Simulation summary

Formula	Space group	Functional	Remark	Energy of formation [eV/atom]	experimental value
OsSi2	P4/mmm	PBEsol	-	-0.27	OsSi2 (Cmce): formation enthalpy -24.6 kcal/mol (298 K)
rhombohedral In4AlN2Sb3	R3m	r²SCAN+D3(BJ)-ATM	-	0.08	-
Pd2In3	P-3m1	RPA@r²SCAN	-	-0.55	formation enthalpy -276.1 kJ/mol (powder, 320 K, tin solution calorimetry)
orthorhombic ScTiNO2	I212121	MACE-MPA-0+D3(BJ) (machine-learned potential)	-	-2.76	-
trigonal TlCdRhBr6	P312	LDA	doubtful: it includes the strain energy of another functional's geometry	-0.86	-
trigonal Sc3HfAl8	P3m1	BEEF-vdW	-	-0.47	-
rhombohedral Sc4Zn3Ga	R-3m	BLYP	doubtful: it includes the strain energy of another functional's geometry	-0.43	-
trigonal YCuTe2	P3m1	HSE06	-	-1.13	-
monoclinic Zn2CdAl3Bi3Te3	Cm	AM05	doubtful: it includes the strain energy of another functional's geometry	-0.08	-
orthorhombic Ta3CN2	Ima2	BEEF-vdW	doubtful: it includes the strain energy of another functional's geometry	-0.84	-
orthorhombic HgZn3SeTeS2	Pmm2	PET-OMat-S (machine-learned potential)	-	-0.53	-
cubic TiPdNiGa	F-43m	BLYP	doubtful: it includes the strain energy of another functional's geometry	-0.45	-
MgSiPAs	Cc	PBEsol+SOC	doubtful: it includes the strain energy of another functional's geometry	-0.35	-
cubic In4Sb3N	P-43m	r2SCAN	-	0.00	-
trigonal Ca3Zn5O8	P3m1	r²SCAN+rVV10	-	-2.10	-
BaSrAuP	F-43m	PBEsol	-	-0.88	-
tetragonal AlY4Ga3	P4/mmm	AM05	doubtful: it includes the strain energy of another functional's geometry	-0.58	-
trigonal TiPt2SSe5	P3m1	vdW-DF3-opt1	-	-0.65	-
trigonal Ge2SnS2Se4	P3m1	r²SCAN+D3(BJ)	-	-0.29	-
tetragonal CsKNa2Se2	P4mm	PET-OMat-S (machine-learned potential)	-	-1.09	-
rhombohedral Eu3Sn2Se2Te3	R3m	PBEsol	-	-1.24	-
hexagonal Rb4Na2PAs	P-6m2	r²SCAN+SOC	-	-0.41	-
tetragonal ZrRuCu2	P4/mmm	r²SCAN+SOC	-	-0.24	-
cubic LiAg2Si	Fm-3m	AM05	-	-0.15	-
AgInSTe	I212121	LDA	doubtful: it includes the strain energy of another functional's geometry	-0.30	-
W2C	P-31m	rSCAN	-	-0.04	W2C (hexagonal): formation enthalpy -26.4 kJ/mol (298 K)
monoclinic Ge5Si3C6	Cm	optB88-vdW	doubtful: it includes the strain energy of another functional's geometry	0.44	-
tetragonal LiSr2NSe	P4/mmm	PBEsol	-	-1.17	-
tetragonal LaTi2TaO8	I-4m2	LDA	doubtful: it includes the strain energy of another functional's geometry	-3.33	-
rhombohedral PbMgSSe	R3m	PBEsol	-	-0.91	-
orthorhombic TaRuPtCu	Pmmm	r2SCAN	-	-0.42	-
orthorhombic RbPSe3	Immm	SCAN+rVV10	-	-0.61	-